crystal, symmetry, system, theory, remark, result, measured
sulvanite Cu3NbS4, P-43m, -, DFT (PBEsol), -, lowest ω_opt(Γ) (< 0 if imaginary) 90.72 1/cm; Tr(κL)/3 at 300 K 5.483 W m⁻¹ K⁻¹; mean κ_lat of the monoisotopic crystal at T = 300 K 5.544 W m⁻¹ K⁻¹, "thermal conductivity 2.71 W/(m K) (polycrystal, 323 K, laser flash)"
RbNaCdS2, I-4m2, -, TASK, -, mh* (harmonic average over directions) 1.316 m_0, -
Cd2ZnSTe2, Imm2, -, DFT-LDA, -, average volume per atom 27.7 Å³/atom, -
MgZn4Se2Te3, R3m, -, RS-DDH+SOC, -, computed minimum direct energy gap 1.438 eV, -
monoclinic GaIn2Ag3Te6, "C2, #5", -, r²SCAN0, -, computed band gap Eg 1.53 eV, -
monoclinic InAsS, "P21/m, #11", "+2.4% uniaxial strain along [100], other dimensions held", BEEF-vdW, -, lowest ω_opt(Γ) (< 0 if imaginary) 46.71 1/cm, -
Ag2GaScS4, I-4, -, hybrid DFT (HSE06), doubtful: it includes the strain energy of another functional's geometry, formation enthalpy -0.95 eV per atom, -
tetragonal Rh6NbV, "P4/mmm, #123", -, hybrid DFT (HSE06), -, density of electronic states g(E) within roughly 0.2 eV on either side of the Fermi level 0.360 states/eV per atom, -
tetragonal In3BN2P2, "P-4m2, #115", -0.75% biaxial strain in the (001) plane, DFT (r2SCAN), -, lowest ω_opt(Γ) (< 0 if imaginary) 71.67 1/cm, -
trigonal ZnCd2Mg3Se6, "P3m1, #156", on the lattice of Mg3Cd2ZnS6, DFT (r2SCAN), -, average nearest-neighbor distance 2.451 Å; average Se-site bond length (4 nearest neighbors) 2.467 Å, -
tetragonal NiFeTiSi2, "I-4m2, #119", -, r²SCAN+rVV10, -, formation enthalpy -0.47 eV per atom, -
tetragonal Ga2CuHf, "P4/mmm, #123", -, r²SCAN+D3(BJ)-ATM, -, formation enthalpy -0.41 eV per atom, -
cubic FeSrCs2O6, "Fm-3m, #225", -, DFT (PBEsol), not the ground state; doubtful, average volume per atom 16.4 Å³/atom, -
trigonal SiP, "P-3m1, #164", "+2% biaxial strain in the (0001) plane, other dimensions held", PET-OMat-S+D3(BJ) (machine-learned potential), -, E(ε) − E(0) 9.834 meV atom⁻¹; half-trace of the in-plane stress tensor (compression negative) 3.968 GPa, -
monoclinic GaIn5AsPSb4, "Cm, #8", +0.5% uniaxial strain along [100], DFT (PBEsol), -, E(ε) − E(0) 0.113 meV atom⁻¹; uniaxial stress (tension positive) 0.236 GPa, -
HfMo4, R-3m, -, DFT (PBEsol), -, lowest ω_opt(Γ) (< 0 if imaginary) 165.9 1/cm, -
trigonal Al3ScN4, "P3m1, #156", -, SevenNet-l3i5 (machine-learned potential), -, average volume per atom 11.6 Å³/atom, -
orthorhombic Ba3GeS3O2, "Cmm2, #35", -, WC, doubtful: it includes the strain energy of another functional's geometry, formation enthalpy -1.93 eV per atom, -
rhombohedral AlIn3As3Sb, "R3m, #160", -, DFT (PBEsol), -, lowest ω_opt(Γ) (< 0 if imaginary) 30.99 1/cm; Tr(κL)/3 at 300 K 9.151 W m⁻¹ K⁻¹; 300 K lattice thermal conductivity (LTC) transverse to the c axis 10.65 W m⁻¹ K⁻¹; mean κ_lat of the monoisotopic crystal at T = 300 K 9.171 W m⁻¹ K⁻¹, -
Ga2NSb, Pmc21, -, DFT-LDA, -, average volume per atom 18.3 Å³/atom, -
monoclinic Ac3KCs2Te6, "C2/m, #12", -, DFT (r2SCAN), -, volumetric mass density 5.342 g/cm3; average nearest-neighbor distance 3.462 Å; a 8.480 Å; lattice constant b 14.69 Å; unit-cell parameter c 9.191 Å; conventional unit cell angle β 107.9 degrees, -
monoclinic Ba2GeSe4, "P21/m, #11", -, DFT (PBEsol), -, lowest ω_opt(Γ) (< 0 if imaginary) 25.73 1/cm, -
trigonal V2HfSiC4, "P3m1, #156", -, HSE12, -, computed band gap Eg 0.00 eV, -
orthorhombic Al3BP4, "Amm2, #38", -, hybrid DFT (HSE06), -, computed band gap Eg 1.70 eV, -